Simulation summary

| formula | space group | expt. | theory | bulk modulus B0 [GPa] |
|---|---|---|---|---|
| VMoP₂ | P-3m1 | - | r2SCAN | 204 |
| NiGaBO₄ | Cmcm | - | r²SCAN+U | 202 |
| Hf2RuZn | P4/mmm | - | r2SCAN | 160 |
| WPt₂Cu | P4/mmm | - | r2SCAN | 249 |
| AgFeO₂ | C2/c | - | r²SCAN+U | 146 |
| La₃Pd₄Sn₇ | C2/m | - | r2SCAN | 83 |
| EuVO4 | I41/a | bulk modulus 135 GPa (powder, high-pressure XRD in methanol-ethanol-water) | r2SCAN | 138 |
| Sr5V2N6 | C2/c | - | r2SCAN | 85 |
| Y4Fe2InGe4 | C2/m | - | r2SCAN | 86 |
| YZrNi₈B₂ | P6/mmm | - | r2SCAN | 189 |
| AgFe2Mo3O12 | P-1 | - | r²SCAN+U | 51 |
| TeSe₅ | C2 | - | r²SCAN+rVV10 | 22 |